Calculated properties

We ran HSE06 with spin-orbit coupling where it matters, at 300 K on tetragonal ordered Mg₀.₅Cd₀.₂₅Zn₀.₂₅Te [I-4, no. 82] (carriers: holes) and found that its hole density-of-states effective mass (HSE06) is 0.94 m0.
When trigonal Cr₆CsTe₈ [P-3, no. 147] is calculated with GGA-PBEsol, the B_0 is 41 GPa.
When UN [R-3m] is calculated with HSE, the computed bandgap is 0.00 eV. Experiment gives UN (Fm-3m) a band gap of 0 eV (a metal, no gap).
We ran r²SCAN on tetragonal MoSeZr [P4/nmm, no. 129] and found that its B_0 is 61 GPa.
When CuGeSi3As3 [Pmn21] is calculated with r²SCAN, the B_0 is 81 GPa.
We ran HSE on orthorhombic BrI₂Li₃ [Cmc2₁, no. 36] and found that its net spin moment is 0.00 μB/atom.
We ran r²SCAN on tetragonal Ga₅IrTi [P4/mmm, no. 123] and found that its ρ is 8.64 g/cm³, its energy above the convex hull of competing phases is 43 meV atom⁻¹, its E_coh is 4.12 eV per atom and its density of states at the Fermi level is 0.39 per eV per atom.
When a (11-20)-oriented rhombohedral ordered Cd₀.₅Zn₀.₅Te surface [R3m, no. 160] is calculated with r²SCAN+rVV10, the surface formation energy is 0.36 J m-2.
When hexagonal BGe₂Ir₆ [P-62m, no. 189] is calculated with r²SCAN, the V/N is 13.4 A^3/atom.
We ran the study of adsorption in HSE06+D4 (starting from r²SCAN's structures) on a (1 0 0)-oriented tetragonal GaN surface [P4₂/mnm, no. 136] (slab: large) and found that its adsorption energy ΔE_H calculated with HSE06+D4 is -0.11 eV.
When trigonal B₈Er₅Rh₂ [P-3m1, no. 164] is calculated with r²SCAN, the ρ is 9.59 g/cm³, the energy above the convex hull of competing phases is 213 meV atom⁻¹ and the density of states at the Fermi level is 0.34 per eV per atom.
We ran HSE on monoclinic Nb₂O₇Sn [C2/c, no. 15] and found that its computed smallest direct gap is 4.56 eV.